Compound & Space group & Case & Method & Remark & Result & measured \\
\hline
bridgmanite (MgSiO3) & - & +1.5% uniaxial strain parallel to [100] & PET-MAD-S 1.6 (machine-learned potential) & - & energy relative to the unstrained cell 2.654 meV/atom; uniaxial stress, positive in tension 6.891 GPa & - \\
Sb2SeTe2 & - & freestanding sheet, both in-plane lattice constants changed by -1% & HSE06@PBE & doubtful & calculated smallest direct gap 1.325 eV & - \\
rhombohedral TiTaCSi & R3m & - & PET-OMat-S (machine-learned potential) & without LO-TO splitting & highest zone-center phonon frequency 648 cm⁻¹ & - \\
trigonal cadmium zinc sulfide CdZnS2 & P3m1 & +2% uniaxial strain parallel to [0001] & HSE06@PBE & - & calculated smallest direct gap 2.313 eV & - \\
trigonal In3GaSe2S2 & P3m1 & - & PET-OMat-S+D3(BJ) (machine-learned potential) & - & volume 26.6 Å³ per atom & - \\
tetragonal zirconium hafnium oxide ZrHf3O8 & I-42d & - & WC & doubtful: it includes the strain energy of another functional's geometry & formation energy -3.51 eV per atom & - \\
spinel MnRh2O4 & - & +2.25% shear, axes [001] and [110] & GGA-PBE & doubtful & mean electron effective mass 0.66 electron masses & - \\
rhombohedral tungsten titanium carbide WTiC2 & R-3m & - & LDA & - & formation energy -0.53 eV per atom & - \\
GeGaSbTe4 & - & sheet, +2.4% biaxial strain in its plane & GGA-PBE & doubtful & electron affinity 5.03 eV & - \\
wurtzite InP & - & +1.5% uniaxial strain parallel to [0001] & revPBE & - & volume 27.7 Å³ per atom & unstrained InP (F-43m): volume 25.03 Å³/atom (diffraction) \\
cubic calcium strontium titanium oxide CaSrTi2O6 & Fm-3m & - & LDA & - & bulk modulus 203 GPa & - \\
WO2Cl2 & Pmc21 & - & LDA & doubtful & mean electron effective mass 0.64 electron masses & - \\